Simulation summary

r²SCAN+rVV10 predicts that Sr$_3$SnS (space group Pnma, orthorhombic) has a density of 3.92 g/cm³, an energy above competing phases of 54 meV/atom and a cohesive energy of 3.88 eV/atom.
r2SCAN gives the (211) surface of SmPt4In (space group F-43m) a surface energy of 1.42 J/m2.
r2SCAN predicts that Fe2Ni3Al (space group P4/mmm) has a magnetic moment of 1.22 μB/atom.
r2SCAN predicts that RbKBa$_5$Nb$_8$O$_{26}$ (space group P4/mmm, tetragonal) has a density of 5.08 g/cm³, an energy above competing phases of 37 meV/atom and a cohesive energy of 6.37 eV/atom.
r2SCAN gives a neutral vacant Fe site in Fe$_5$Pt$_4$ (space group I4/mmm, tetragonal) (iron-rich environment) a formation energy of 1.41 eV.
HSE06 with spin-orbit coupling where it matters, over all directions gives Zn$_3$BeAl$_8$O$_{16}$ (space group P$\bar{4}$m2, tetragonal) an electron effective mass of 0.41 m_e.
r2SCAN predicts that Ta$_4$Ni$_2$Rh$_3$Ir$_7$ (space group P$\bar{4}$m2, tetragonal) has a shear modulus of 177 GPa and a Young's modulus of 447 GPa.
r2SCAN gives orthorhombic Gd$_2$Si$_2$O$_7$ (space group Pnma, orthorhombic) a density of 5.51 g/cm³, an energy above competing phases of -23 meV/atom and a cohesive energy of 6.81 eV/atom. Measurements on Gd2Si2O7 (phase not stated) find a density of 5.34 g/cm³.
r2SCAN predicts that Na$_4$Al$_3$Ge$_3$HO$_{12}$ (space group P$\bar{4}$3n, cubic) has a shear modulus of 26 GPa and a Young's modulus of 66 GPa.
r2SCAN gives tetragonal spinel Zn$_2$GeO$_4$ a density of 6.11 g/cm³, an energy above competing phases of -29 meV/atom and a cohesive energy of 4.35 eV/atom. As measured, Zn2GeO4 (hexagonal, R-3) has a density of 4.82 g/cm³.
r²SCAN+rVV10 gives the (100) surface of Sb$_7$Te (space group C2/m, monoclinic) a surface energy of 0.38 J/m2.
HSE06 gives CsBO$_2$ (space group R$\bar{3}$c, rhombohedral) a calculated band gap of 5.62 eV.
r²SCAN+rVV10 predicts that the (101) surface of KAg$_2$SbS$_4$ (space group I$\bar{4}$2m, tetragonal) has a surface energy of 0.34 J/m2.
an optimally tuned hybrid with spin-orbit coupling predicts that Ta$_2$O$_5$ (space group I4/mmm, tetragonal) has a calculated band gap of 3.27 eV. Experimentally, Ta2O5 (Amm2) has a band gap of 4.0 eV (powder, diffuse reflectance).
HSE06 predicts that K$_3$NbTeS$_3$ (space group Pnma, orthorhombic) has a calculated least direct gap of 2.90 eV.
HSE06 predicts that Cd$_2$ZrSiN$_4$ (space group Pc, monoclinic) has a calculated least direct gap of 3.01 eV.